Calculated properties

Crystal  Space group  System  Method  Result  measured
rubidium dititanate (Rb₂Ti₂O₅)  No. 12  -  r²SCAN  calculated E_g (direct) 3.90 eV  -
Cs₂ThMoO₆  No. 225  -  HSE06  calculated band gap 3.11 eV  -
orthorhombic antiperovskite Ba₃GeO  -  -  r²SCAN  calculated E_g (direct) 0.53 eV  optical gap 0.58 eV (at an unstated temperature, by diffuse reflectance, on a polycrystal)
hexagonal mercury oxide  -  -  r²SCAN+D4  magnetization M 0.00 μB/atom  -
TiO  P-62m  -  r²SCAN+U  shear modulus of elasticity 134 GPa; elastic modulus 326 GPa  -
Lu₃RuAl₅  No. 189  -  r²SCAN  magnetization M 0.00 μB/atom  -
cubic dysprosium dihydride  -  -  PBE  formation energy per atom -0.69 eV per atom  formation enthalpy -52.7 kcal/mol (from dissociation pressures)
Mg₃CoO₄  No. 221  -  r²SCAN+U  max. atomic moment 2.56 μB; magnetic polarization J 0.00 T; energy by which FM order is favored over the best competing order -100 meV per magnetic atom  -
InNbF₆  No. 148  -  r²SCAN+U  magnetization M 0.00 μB/atom  -
NaTi₂Cd₂C  No. 194  -  r²SCAN  formation energy per atom -0.41 eV per atom  -
lead difluoride (PbF₂)  No. 129  compare: structure  RPBE against the same structure  E − E_ref (RPBE, ref: lower-energy structure in the trial report) 76 meV per atom  -
Hf5Os4Pd  P4/mmm  -  PBE  mean atomic volume 17.6 Å³ per atom  -